[r2SCAN] Fe-Cd compound Fe8Cd (I4/mmm): magnetization M = 2.39 Bohr magnetons per atom
[r2SCAN] vanadium iron carbide (VFe2C) (Pna21), uniaxial ε_[100] = -2.25%, ε⊥ = 0 (remark: doubtful): magnetization M = 0.83 Bohr magnetons per atom
[PBEsol] L12 Fe3Ga, +1.5% axial strain in the [111] direction: magnetization M = 1.72 Bohr magnetons per atom
[r2SCAN] FeCo5Pd (R3m), -0.8% uniaxial strain along [11-20]: magnetization M = 1.73 Bohr magnetons per atom
[rev-vdW-DF2] VSSe (Cm), magnetic ordering: ferromagnetic: magnetization M = 0.25 Bohr magnetons per atom
[PBEsol] manganese rhodium selenide (MnRh2Se4) (C2/m): magnetization M = 0.62 Bohr magnetons per atom
[sX-LDA] sodium barium vanadium fluoride (NaBaVF6) (P312), -1% biaxial strain parallel to (0001): magnetization M = 0.22 Bohr magnetons per atom
[HSE06] manganese disulfide (MnS2) (P63mc), -3.6% (0001) biaxial strain, out-of-plane dimension fixed: magnetization M = 1.00 Bohr magnetons per atom
[LDA] zirconium vanadium nitride (Zr2VN3) (Immm), +1% axial strain in the [100] direction: magnetization M = 0.00 Bohr magnetons per atom
[HSE06] LaEuTi2O6 (P4/mmm): magnetization M = 0.72 Bohr magnetons per atom
[r2SCAN] Mn3Fe2Co2 (Fmmm): magnetization M = 2.88 Bohr magnetons per atom
[r2SCAN] Mn-Rh-Al compound MnRh2Al4 (P4/mmm), keeping the MnRh2Cd4 lattice: magnetization M = 0.00 Bohr magnetons per atom
[PBEsol] Fe-Pt-Ni compound Fe3Pt2Ni (C2/m), 3 GPa: magnetization M = 1.59 Bohr magnetons per atom
[r2SCAN] Ca2CrSbO6 (C2/m): magnetization M = 0.30 Bohr magnetons per atom; vs expt.: Ca2CrSbO6 (P21/c): saturation moment per atom 0.235 μB (polycrystal, 2 K, magnetization)
[PBEsol] bilayer strontium ruthenate (Sr3Ru2O7) (I4/mmm): magnetization M = 0.29 Bohr magnetons per atom
[r2SCAN] neptunium rhodium germanide (NpRh2Ge2) (I4/mmm): magnetization M = 0.88 Bohr magnetons per atom
[HSEsol] Pt-Co-Ni compound PtCo3Ni (R3m), +1.5% axial strain in the [010] direction: magnetization M = 1.42 Bohr magnetons per atom
[HSE06] lanthanum ferrite (LaFeO3) (R-3c), 90° spiral magnetic order: magnetization M = 0.00 Bohr magnetons per atom; vs expt.: LaFeO3 (orthorhombic perovskite, Pnma): saturation moment per atom 0.0088 μB (single crystal, in a saturating field, weak ferromagnetic moment of canted antiferromagnet, bulk)
[M05] strontium ruthenium iron oxide (SrRuFeO6) (P-31c), -4.5% biaxial strain parallel to (0001) (remark: doubtful): magnetization M = 0.00 Bohr magnetons per atom
[PBEsol] Ta-Mn-Au compound Ta2MnAu9 (P4/mmm) (remark: doubtful): magnetization M = 0.40 Bohr magnetons per atom
[PBEsol] MgMn2GeO6 (R3): magnetization M = 0.20 Bohr magnetons per atom
[mBEEF] Mn-Ni compound MnNi5 (P-62m), -2.25% (0001) biaxial strain, out-of-plane dimension fixed: magnetization M = 1.13 Bohr magnetons per atom
[rev-vdW-DF2] CrTe3Se8 (P-3m1): magnetization M = 0.17 Bohr magnetons per atom
[r2SCAN+D3(BJ)] tantalum tungsten vanadium sulfide (TaWV2S8) (P3m1): magnetization M = 0.21 Bohr magnetons per atom